{"formula": "Ga2NP", "sg": "P3m1, trigonal", "xc": "optB88-vdW", "mean atomic volume [Å³ per atom]": 16.1}
{"formula": "B2NP", "sg": "Cmm2, orthorhombic", "case": "at 1.5 GPa", "xc": "PBE+D3(BJ)", "mean atomic volume [Å³ per atom]": 12.0}
{"formula": "YMo4N5", "sg": "P4/mmm, tetragonal", "xc": "DFT-PBEsol", "mean atomic volume [Å³ per atom]": 17.6}
{"formula": "ordered Zr0.5Ti0.5O2", "sg": "P21/m, monoclinic", "case": "at 5 GPa", "xc": "DFT-PBE", "mean atomic volume [Å³ per atom]": 10.7}
{"formula": "Si3C", "sg": "P-4m2", "xc": "DFT-PBEsol", "mean atomic volume [Å³ per atom]": 14.6}
{"formula": "Sr2TiN2Br2", "sg": "I4/mmm, tetragonal", "case": "at 10 GPa", "xc": "DFT-PBE", "mean atomic volume [Å³ per atom]": 17.8}
{"formula": "beta-brass (CuZn)", "sg": "Pm-3m, cubic", "xc": "DFT-PBEsol", "mean atomic volume [Å³ per atom]": 12.4, "lab value": "volume = 12.77 Å³/atom (diffraction)"}
{"formula": "MgNiSc4O8", "sg": "F-43m, cubic", "xc": "PET-OMat-S (machine-learned potential)", "mean atomic volume [Å³ per atom]": 12.2}
{"formula": "PbSi11", "sg": "P3m1, trigonal", "xc": "DFT-r2SCAN", "mean atomic volume [Å³ per atom]": 21.5}
{"formula": "CSi7", "sg": "R3, rhombohedral", "case": "-1.5% uniaxial strain along [11-20]", "xc": "DFT-PBEsol", "mean atomic volume [Å³ per atom]": 15.4}
{"formula": "CdZnV2O7", "sg": "C2, monoclinic", "xc": "SevenNet-l3i5 (machine-learned potential)", "mean atomic volume [Å³ per atom]": 13.7}
{"formula": "TiTaWSi6", "sg": "P2", "case": "-1.5% uniaxial strain along [001]", "xc": "DFT-PBEsol", "mean atomic volume [Å³ per atom]": 13.6}